band alignment in G0W0 (on r2SCAN's bands) predicts that the (0001) ε-indium(II) selenide surface has a quasiparticle ionisation energy (IE) from G_0W_0 of 6.23 eV and an EA (G0W0, most stable surface) of 5.03 eV. In the lab, InSe (layered, R3m) shows an electron affinity of 4.45 eV (few layers).
band alignment in G0W0 (on r2SCAN's bands) predicts that the (001) surface of Li2MgB4C4 (space group C2/m) (remark: a learned potential puts a cut that couldn't be used 0.17 J/m² lower) has a quasiparticle ionisation energy (IE) from G_0W_0 of 4.70 eV and an EA (G0W0, most stable surface) of 2.76 eV.
band alignment in G0W0 (on r2SCAN's bands) predicts that the (0001) Cs<sub>2</sub>Ba<sub>2</sub>SrO<sub>4</sub> surface (space group No. 164) has a quasiparticle ionisation energy (IE) from G_0W_0 of 2.76 eV and an EA (G0W0, most stable surface) of -0.29 eV.
band alignment in G0W0 (on r2SCAN's bands) gives the (001) BiTa<sub>6</sub>O<sub>10</sub>(AsO<sub>4</sub>)<sub>5</sub> surface (space group No. 81) a quasiparticle ionisation energy (IE) from G_0W_0 of 10.91 eV and a depth of the G0W0 quasiparticle conduction band edge below the vacuum level of 7.45 eV.
band alignment in G0W0 (on r2SCAN's bands) gives the (10-1) facet of UV<sub>2</sub>O<sub>7</sub>(SeO<sub>3</sub>) (space group No. 2) a quasiparticle ionisation energy (IE) from G_0W_0 of 9.13 eV and a depth of the G0W0 quasiparticle conduction band edge below the vacuum level of 5.38 eV.
band alignment in G0W0 (on r2SCAN's bands) gives the (001) HgBeO<sub>2</sub> surface (space group No. 2) a quasiparticle ionisation energy (IE) from G_0W_0 of 7.72 eV and an EA (G0W0, most stable surface) of 5.06 eV.
band alignment in G0W0 (on r2SCAN's bands) predicts that the (001) surface of Ca3As2S6 (space group P-1) (against: CdTe) has a quasiparticle ionisation energy (IE) from G_0W_0 of 6.58 eV, a depth of the G0W0 quasiparticle conduction band edge below the vacuum level of 3.38 eV, an electron injection barrier from CdTe at the most stable face (G0W0) of 1.10 eV, a G0W0 valence band offset (hole barrier) from CdTe at the most stable surface of 0.29 eV and a minimum carrier injection barrier from CdTe in G0W0 of 0.29 eV.
band alignment in G0W0 (on r2SCAN's bands) predicts that the (001) surface of ZrWMoO8 (space group P21) has a quasiparticle ionisation energy (IE) from G_0W_0 of 9.86 eV and an EA (G0W0, most stable surface) of 6.68 eV.
band alignment in G0W0 (on r2SCAN's bands) predicts that the (001) ordered Cs<sub>0.5</sub>Li<sub>0.5</sub>Al<sub>2</sub>SbTe<sub>2</sub> surface (space group No. 119) has a quasiparticle ionisation energy (IE) from G_0W_0 of 2.69 eV and a depth of the G0W0 quasiparticle conduction band edge below the vacuum level of 0.40 eV.
G0W0 from r2SCAN, with the vacuum from r2SCAN gives the (010) orthorhombic dibarium silicate surface (space group No. 62) a quasiparticle ionisation energy (IE) from G_0W_0 of 6.99 eV and a depth of the G0W0 quasiparticle conduction band edge below the vacuum level of -0.49 eV.
band alignment in G0W0 (on r2SCAN's bands) predicts that the (010) Rb<sub>2</sub>LiAlAs<sub>2</sub> surface (space group No. 72) has a quasiparticle ionisation energy (IE) from G_0W_0 of 2.58 eV and an EA (G0W0, most stable surface) of 0.00 eV.